Calculated properties

We ran HSE12 on HgTe (P4_2/mnm) and found that its computed smallest direct gap is 0.258 eV. When HgTe (F-43m) is measured, the band gap is 0 eV (a semimetal, at an unstated temperature).
We ran HSE on TaMoAuAl5 (Pmm2) (+1% biaxial strain in the (100) plane) and found that its DOS near E_F (about ±0.2 eV) is 0.223 states/eV per atom, its E_strained − E_unstrained is 2.103 meV atom⁻¹ and its mean in-plane stress σ_∥ (positive = tensile) is 2.103 GPa.
When CdAsI (P2_1/m) (+1.5% biaxial strain in the (001) plane) is calculated with r²SCAN+D3(BJ), the average volume per atom is 34.2 A^3/atom.
We ran WC on Ba2PbS3 (P-3m1) and found that its average electron effective mass is 0.33 m₀.
We ran PBEsol+DMFT on Ta3Pd (Pm-3n) and found that its maximum long-time d-shell magnetic moment in the paramagnetic phase is 0.024 μ_B, its largest unscreened (instantaneous) d-shell local moment is 0.894 μ_B and its quasiparticle mass renormalization is 1.007.
We ran MACE-MPA-0 (machine-learned potential) on MnAl2GeO6 (R3) (remark: without LO-TO splitting) and found that its highest Γ-point phonon frequency is 691 cm-1.
We ran r²SCAN on CuSiSbS (R3m) and found that its E_f is -0.21 eV/atom.
We ran LDA on WSe3 (P4/mbm) (remark: doubtful: it includes the strain energy of another functional's geometry) and found that its E_f is 0.17 eV/atom.
When Co8Mn3AlGa4 (Pm-3m) is calculated with GGA-PBEsol, the DOS near E_F (about ±0.4 eV) is 0.702 states/eV per atom, the spin polarisation in the vicinity of the Fermi level is 54.09 % and the maximum local spin moment is 2.683 μ_B.
When CuNb13O33 (C2/m) (+3% biaxial strain in the (100) plane) is calculated with AM05, the computed VBM–CBM gap is 0.98 eV.
When MgCeRu2P2 (P-3m1) is calculated with PET-OMat-S (machine-learned potential), the incompressibility is 130 GPa.
We ran HISS on Y2Ni2O7 (Fd-3m) and found that its computed smallest direct gap is 2.359 eV, its arithmetic mean of the Voigt and Reuss shear moduli is 137.7 GPa, its E_Hill is 345.1 GPa, its C11 is 394.2 GPa, its C12 is 151.7 GPa and its C44 is 150.0 GPa.